Calculated properties

CuRhAs [F-43m] / PBEsol / density 8.904 g/cm³ / mean distance to the nearest neighbour 2.445 Å / lattice constant a 5.647 Å / mean distance from the Cu site to its 4 nearest neighbours 2.445 Å
Ir3CuY4 [Im-3m] / LDA / formation energy -0.66 eV per atom
chalcopyrite ZnGeAs2 [I-42d], uniaxial [100] strain of -1% / PBEsol / energy relative to the unstrained cell 0.503 meV/atom / uniaxial stress, positive in tension -0.714 GPa
VCr3S6 [R-3] / HISS (remark: not the ground state) / volume 17.7 Å³ per atom
ZnAgPO4 [I-4], -1.6% (001) biaxial strain / MS0 / volume 14.3 Å³ per atom; vs measured: unstrained ZnAgPO4 (P21/c): volume = 14.08 Å³/atom (296 K, diffraction)
In2B2PSb3 [P3m1] / HSE06 (remark: without LO-TO splitting) / highest zone-center phonon 651 cm⁻¹
Sc2Zn2MgO6 [R3m], in the MgZn2In2O6 lattice / r²SCAN / theoretical smallest direct gap 2.893 eV
CoCa3C4 [C2/m], +1% (100) biaxial strain / PET-OMat-S (machine-learned potential) (remark: doubtful: it relaxed to a cell whose proportions differ from the given one's by over 8%; without LO-TO splitting) / highest zone-center phonon 1632 cm⁻¹
Zn3LiTlO4 [Cm], in the TlLiCd3O4 lattice / r²SCAN+D4 (remark: doubtful: a control may not isolate what it is meant to, or may not be quite as described) / theoretical smallest direct gap 2.303 eV
VMo2AlN4 [P3m1] / AM05 (remark: doubtful: it includes the strain energy of another functional's geometry) / formation energy -0.84 eV per atom
MoPt8 [I4/mmm] / GFN1-xTB (tight binding) (remark: without LO-TO splitting) / highest zone-center phonon 136 cm⁻¹
LiCsTeBr5Cl [P1] / LDA / energy of mixing from CsLiTeCl6 and CsLiTeBr6 in the P312 structure -1.237 meV/atom